Simulation summary

Q: What does GGA-PBE give for Mg substituting for Zn (Mg_Zn) (12-fold site) in intermetallic SrZn13 (Fm-3c) (1 in 26)?
A: The mean density of states in a window of roughly ±0.4 eV centred on E_F is 0.162 states/eV per atom.

Q: What does GGA-PBE give for the (0001) surface of indium gallium oxide InGaO3 (R-3) (14.1 Å film)?
A: The IP is 6.15 eV.

Q: What does r2SCAN+D3(BJ) give for AsGa6N5 (P3m1)?
A: The mean density of states in a window of roughly ±0.4 eV centred on E_F is 0.098 states/eV per atom.

Task: estimate the SevenNet-l3i5+D3(BJ) (machine-learned potential) result for a sheet of Zn2PI (R3m) (4 layers).
Answer: energy of cleavage 0.44 J/m²

Task: estimate the LDA result for AsBeGeP(11-20) (R3m) (5.7 Å film) (remark: doubtful).
Answer: mean density of states in a window of roughly ±0.2 eV centred on E_F 0.268 states/eV per atom

Q: What does GGA-PBEsol give for S substituting for P in Pd5InP (P4/mmm) (1 in 4)?
A: The energy of substitution is 1.30 eV.

Q: What does GGA-PBE give for ordered Ba0.5Sr0.5O (R-3m)?
A: The average volume per atom is 19.5 Å³/atom.

Q: What does MACE-MPA-0 (machine-learned potential) give for β-N4Sn3(0001) (6.9 Å film)?
A: The surface energy is 1.26 J/m².

Task: estimate the RPBE result for Ga substituting for Al in PtCuAl4 (I422) (1 in 16) (remark: doubtful: it includes the strain energy of another functional's geometry).
Answer: energy of substitution 0.24 eV

Q: What does r²SCAN give for C substituting for N (C_N) (site 1 of 5) in hafnium zirconium titanium nitride HfZr3TiN5 (R3m) (20% C)?
A: The a is 3.214 Å, the length of lattice vector c is 39.12 Å, the doped-site bond distance d_avg, averaged over the 6 nearest neighbours is 2.284 Å and the relative change in volume per atom is 1.625 %.

Task: estimate the HSE06 result for alpha-H2Yb(110) (4.4 Å film) (remark: 4f levels left out).
Answer: theoretical bandgap energy 3.79 eV

Task: estimate the GGA-PBEsol result for neutral antisite Sc on the In sublattice (Sc_In) in ordered Sc0.6In0.4N (Immm) (30-atom cell, from the pure elements).
Answer: ΔE_f -4.50 eV

Task: estimate the GGA-PBEsol result for the (11-20) surface of yttrium copper telluride YCuTe2 (P3m1) (8.6 Å film).
Answer: EA 3.61 eV

Task: estimate the PBE+D3(BJ) result for Mg substituting for Ag (Mg_Ag) in lithium silver chloride LiAgCl2 (R3m) (25% Mg) (remark: doubtful).
Answer: net spin magnetization integrated over the cell 0.475 μ_B and max. atomic spin moment m_s 0.053 μ_B

Task: estimate the HSE06@PBE result for a neutral Ge vacancy defect (Vac_Ge) (site 1 of 2) in a sheet of AsGeSe (24-atom cell).
Answer: IP 5.50 eV

Task: estimate the revPBE result for wurtzite GaP(10-10) (6.7 Å film).
Answer: theoretical bandgap energy 1.63 eV
As measured, GaP (P63mc) has a band gap of 2.19 eV (nanostructure, film, 10 K, photoluminescence excitation).

Task: estimate the SevenNet-l3i5 (machine-learned potential) result for ordered TaAs0.5P0.5 (Imm2) (remark: without LO-TO splitting).
Answer: top zone-centre optical mode 338 1/cm

Task: estimate the GGA-PBE result for intermetallic CoAgCu3(010) (Imm2) (3.7 Å film).
Answer: theoretical bandgap energy 0.00 eV

Task: estimate the MACE-MPA-0 (machine-learned potential) result for Al3As2GaInP3 (Pm).
Answer: ΔE_f -0.45 eV/atom

Task: estimate the r²SCAN result for Al3AsIn3P5 (Cm) (remark: doubtful).
Answer: electron effective mass 0.36 m_e

Task: estimate the PBEsol0 result for GeSi10Sn (Pm) (remark: doubtful: it includes the strain energy of another functional's geometry).
Answer: excess enthalpy over a mechanical mixture of P2/m GeSi5 and P2/m SnSi5 -0.246 meV/atom

Q: What does GGA-PBE give for Ta substituting for Nb (Ta_Nb) in niobium carbide Nb2C (P-3m1) (1 in 18)?
A: The energy of substitution is -0.15 eV.

Q: What does r²SCAN give for GeN2OSi(100) (P2_1) (9.6 Å film) (remark: doubtful: it includes the strain energy of another functional's geometry)?
A: The surface energy is 1.83 J/m².

Q: What does SevenNet-l3i5 (machine-learned potential) give for a neutral B vacancy defect (Vac_B) (site 1 of 2) in β-B2Mo (R-3m) (24-atom cell, Mo-rich)?
A: The ΔE_f is 1.24 eV.